Computed values

[r2SCAN] FeOSc₃ in Pm3̄m: mean density of states in a window of roughly ±0.2 eV centred on EF = 0.944 states/eV per atom, spin polarization around the Fermi energy = 40.80 %, maximum atom-resolved spin moment = 2.878 μB
[PET-OMat-S (machine-learned potential)] ordered Sn₀.₅Ge₀.₅Se₂ in C2: cell volume per atom = 32.2 Å³/atom
[LDA] yttrium dialuminide (YAl₂) in P6/mmm (remark: without LO-TO splitting): maximum zone-center phonon frequency (no LO-TO splitting) = 372 cm^-1
[LDA] H₂Hf₂Pt in I4/mmm: mean density of states in a window of roughly ±0.2 eV centred on EF = 0.621 states/eV per atom
[SevenNet-0 (machine-learned potential)] ordered Ga₀.₄Al₀.₆P₀.₈As₀.₂ in Imm2 (remark: without LO-TO splitting): maximum zone-center phonon frequency (no LO-TO splitting) = 401 cm^-1
[PBEsol] CaO₆SZn₂ in R3̄: electron effective mass m* = 0.39 m_e
[r2SCAN] RhTa₅ in P4/mmm: cell length a = 3.258 Å, unit cell dimension c = 9.755 Å, calculated density = 16.16 g/cc, mean NN distance = 2.810 Å, distance from tantalum to the closest atom in its first coordination shell = 2.785 Å, longest Ta–neighbour distance in the first coordination sphere = 3.322 Å
[LDA] ordered In₀.₅Al₀.₅N in R3̄m, +0.8% biaxial strain in the (11-20) plane: cell volume per atom = 10.4 Å³/atom
[HSE06] Te in R-3, at 1.5 GPa: min. optical phonon freq. at Γ (imag. as negative) = 66.41 cm^-1
[OFR2] NSnZr₂ in R3m: cell volume per atom = 17.0 Å³/atom
[r2SCAN] Ag2ZnPbTe4 in I-42m, at 4 GPa: cell length a = 6.206 Å, unit cell dimension c = 12.68 Å, calculated density = 6.794 g/cc, mean NN distance = 2.650 Å, distance from silver to the closest atom in its first coordination shell = 2.691 Å, longest Ag–neighbour distance in the first coordination sphere = 2.691 Å
[LDA] LiRuSbTi in F4̄3m: cell volume per atom = 14.5 Å³/atom
[r2SCAN] Ru₃SiZn₂ in Cmmm: calculated density = 9.809 g/cc, mean NN distance = 2.500 Å, cell length a = 4.212 Å, lattice parameter b = 12.72 Å, unit cell dimension c = 2.921 Å, average distance from the Zn site to its 14 nearest neighbors = 2.754 Å
[r2SCAN] CdMg₆O₇ in Immm: calculated density = 4.437 g/cc, mean NN distance = 2.092 Å, cell length a = 3.012 Å, lattice parameter b = 4.310 Å, unit cell dimension c = 21.34 Å, average distance from the Cd site to its 6 nearest neighbors = 2.263 Å
[r2SCAN+SOC] TaMoAu2 in Cmmm, on the lattice of TaMoIr2: mean density of states in a window of roughly ±0.2 eV centred on EF = 0.852 states/eV per atom, average vF = 3.741 10⁵ m/s
[HSE06] ClFSn in P4/nmm: calculated band gap = 3.31 eV
[PBEsol] Na2HgSiSe4 in I-42m (remark: without LO-TO splitting): maximum zone-center phonon frequency (no LO-TO splitting) = 428 cm^-1
[MACE-MPA-0 (machine-learned potential)] S₂TeY₂ in P3̄m1: min. optical phonon freq. at Γ (imag. as negative) = 78.31 cm^-1
[r2SCAN+D3(BJ)] HfPt₂Se₈Sn in P2/m, -1.2% uniaxial strain along [100] (remark: without LO-TO splitting): maximum zone-center phonon frequency (no LO-TO splitting) = 246 cm^-1
[MN15-L] Ag₈Cr in I4/mmm: mean density of states in a window of roughly ±0.2 eV centred on EF = 0.260 states/eV per atom, spin polarization around the Fermi energy = -8.35 %, maximum atom-resolved spin moment = 4.226 μB
[r2SCAN] BrClPb in P4/nmm: cell volume per atom = 31.0 Å³/atom
[vdW-DF3-opt1] TiS in P63/mmc: cell volume per atom = 14.5 Å³/atom [expt.: volume 15.18 Å³/atom (diffraction)]
[PBEsol] As₂CuGa₃Se₂ in P4̄m2: second-order elastic constant C44 = 45.21 GPa, VRH Poisson's ratio = 0.284, longitudinal acoustic velocity (polycrystalline average) = 4.594 km/s, aggregate shear-wave velocity VS = 2.523 km/s, Debye characteristic temperature from elastic data = 298.1 K
[r2SCAN] CdS₂SeZn₂ in C222, +1% biaxial strain in the (001) plane: cell volume per atom = 20.5 Å³/atom
[r2SCAN] Li2ZnGeS4 in I-42m: min. optical phonon freq. at Γ (imag. as negative) = 110.5 cm^-1, mean electronic dielectric constant ε∞ = 4.663, zero-frequency electronic refractive index (directional average) = 2.159, Δn (ne − no) = -0.121
[PET-MAD-S 1.6 (machine-learned potential)] AlPS₂Se₂ in P1: bulk elastic modulus = 24 GPa
[TASK] Ba₃O₂S in P3̄m1: mh* (harmonic average over directions) = 1.005 m_e
[HSE06] ordered Cs₀.₅Rb₀.₅CdP in P4mm, -1.6% biaxial strain in the (001) plane: min. optical phonon freq. at Γ (imag. as negative) = 59.88 cm^-1
[rVV10] HfS₄Te in C2/m: ω_max(Γ) of the simulation cell = 309.5 cm^-1
[r2SCAN+rVV10] Ba₂FeO₆Zr in Fm3̄m: mean density of states in a window of roughly ±0.2 eV centred on EF = 0.157 states/eV per atom, spin polarization around the Fermi energy = 100 %, maximum atom-resolved spin moment = 3.527 μB
[SCAN+rVV10] Hf2SiGeO8 in C222: cell volume per atom = 11.5 Å³/atom
[r2SCAN] KAuSe2O8 in P-1, on the lattice of RbAuSe2O8: min. optical phonon freq. at Γ (imag. as negative) = 36.63 cm^-1, mean electronic dielectric constant ε∞ = 3.161, zero-frequency electronic refractive index (directional average) = 1.778